Simulation summary

According to SevenNet-0 (machine-learned potential), Cr3NiSi4 [R3] (remark: without LO-TO splitting) has a maximum zone-center phonon frequency (no LO-TO splitting) of 367 1/cm.

According to HSE06+D3, Bi2Se3 [C2/m] (at p = 1 GPa) has a volume per atom of 27.8 Å³ per atom. In the lab, Bi2Se3 (R-3m) at ambient pressure shows a volume of 28.38 Å³/atom (diffraction).

According to rev-vdW-DF2, W2SnS6 [P3m1] has a mean density of states in a window of roughly ±0.2 eV centred on E_F of 0.088 states/eV per atom.

According to DFT (PBEsol), HfAlGa2 [P4/mmm] has an elastic modulus C13 of 83.50 GPa, an elastic modulus C33 of 180.4 GPa, an elastic modulus C44 of 55.00 GPa, a Poisson's ratio from the Hill-averaged bulk and shear moduli of 0.325, a longitudinal wave speed c_L in a polycrystal of 4.411 km s⁻¹ and an isotropic aggregate V_S of 2.244 km s⁻¹.

At the r2SCAN meta-GGA level, Mn2IrCo2CuAl2 [Fmm2] (remark: doubtful: it includes the strain energy of another functional's geometry) shows an E − E(P-4m2 order, 100% unlike pairs) of -13.84 meV per atom.

According to rev-vdW-DF2, BiTe2I4 [P-1] has a volume per atom of 42.2 Å³ per atom.

According to GLLB-SC, alpha-NaCoO2 has a direction-averaged hole mass m_h (harmonic mean) of 3.838 m_e.

At the PET-OMat-S (machine-learned potential) level, CdTaNi2 [P4/mmm] shows a formation enthalpy of -0.13 eV/atom.

According to r2SCAN meta-GGA, In3Al2N2As3 [R3m] (under biaxial strain of +2.4% in the (0001) plane, other dimensions fixed) has a mean density of states in a window of roughly ±0.2 eV centred on E_F of 0.070 states/eV per atom, an elastic strain energy of 13.25 meV per atom and a direction-averaged in-plane stress σ_ip (positive for tension) of 4.179 GPa.

According to DFT (PBEsol), ScZrP2 [R-3m] has a bulk modulus B_0 of 124 GPa.

According to r2SCAN meta-GGA, YCoOsGe2 [I-4m2] has a crystallographic density D_x of 9.567 g cm⁻³, an average nearest-neighbor distance ⟨d_NN⟩ of 2.542 Å, a length of lattice vector a of 4.086 Å, a lattice parameter c of 10.05 Å and an average nearest-neighbor distance at the 4-coordinate Os site of 2.388 Å.

At the r2SCAN meta-GGA level, Nb8Sn3AuC4 [Imm2] (at p = 6 GPa) shows a volume per atom of 15.2 Å³ per atom.

According to DFT-LDA, ordered Cs0.5K0.5Te0.5Se0.5 [P3m1] (uniaxial ε_[11-20] = +2.4%, ε_⊥ = 0) has a conduction-band effective mass of 0.24 m_e.

At the r2SCAN meta-GGA level, Rb2PbBr4 [C2/m] shows a direction-averaged hole mass m_h (harmonic mean) of 1.613 m_e.

According to AM05, BaMg2LaFe [P4/mmm] (+2% biaxial strain in the (001) plane) has a mean density of states in a window of roughly ±0.2 eV centred on E_F of 0.904 states/eV per atom.

According to r2SCAN meta-GGA, Ba3ScAlO6 [I4mm] has a volume per atom of 15.9 Å³ per atom.

According to DFT (PBEsol), HfV2Ta6C6 [Immm] (-1.2% biaxial strain parallel to (010)) has a calculated bandgap energy of 0.00 eV.

At the r2SCAN meta-GGA level, ordered KZr0.5Ti0.5O3 [Cm] (uniaxial ε_[100] = +1.6%, ε_⊥ = 0) shows a conduction-band effective mass of 1.70 m_e.

According to HSE06 hybrid DFT, chalcopyrite CuAlS2 (-2% biaxial strain parallel to (110)) has a calculated bandgap energy of 3.00 eV. In experiments on unstrained CuAlS2 (chalcopyrite, I-42d), the band gap is 3.49 eV.

According to PBEsol+SOC, Y2MnRu2 [Immm] has a mean density of states in a window of roughly ±0.2 eV centred on E_F of 0.918 states/eV per atom, a largest on-site spin moment of 3.344 μB and a maximum absolute site-resolved orbital moment m_orb of 0.023 μB.

At the DFT-LDA level, MoSeTe [P1] (remark: doubtful: it includes the strain energy of another functional's geometry) shows a formation enthalpy of -0.42 eV/atom.

According to AM05, SnAg3Au3In5 [P3m1] (remark: doubtful) has a mean density of states in a window of roughly ±0.4 eV centred on E_F of 0.420 states/eV per atom.

At the PET-OMAD-S (machine-learned potential) level, Sn3Pb4Si3 [Imm2] shows a softest optical mode frequency at q = 0 (negative if unstable) of 16.79 1/cm.

At the HISS level, Ca2Ir4InGe3 [P-4m2] shows a calculated bandgap energy of 0.00 eV.

According to PET-OMat-S (machine-learned potential), Pt3Rh3Al2 [Pmmm] (remark: without LO-TO splitting) has a maximum zone-center phonon frequency (no LO-TO splitting) of 265 1/cm.

According to r2SCAN meta-GGA, HfZr2CrC4 [C2/m] (fixed HfTi2CrC4 cell) has a net spin moment of 0.21 μB per atom.

At the DFT (PBEsol) level, LiNbIrTl [F-43m] shows a volume per atom of 15.9 Å³ per atom.

At the DFT (PBEsol) level, NbCo4Al3 [P4/mmm] shows a formation enthalpy of -0.52 eV/atom.

At the B1WC level, Cs2MnF5 [P4/mmm] (+1% biaxial strain in the (001) plane) (remark: not the ground state) shows a net spin moment of 0.50 μB per atom.

At the HSEsol level, Al2BN2As [P3m1] shows a mean density of states in a window of roughly ±0.4 eV centred on E_F of 0.080 states/eV per atom.

According to r2SCAN meta-GGA, Ge4Si5C3 [P3m1] (+1.6% biaxial strain parallel to (0001)) has a volume per atom of 16.3 Å³ per atom.

According to rev-vdW-DF2, Si9C7 [R3m] (at p = 1 GPa) (remark: doubtful) has a mean density of states in a window of roughly ±0.4 eV centred on E_F of 0.227 states/eV per atom.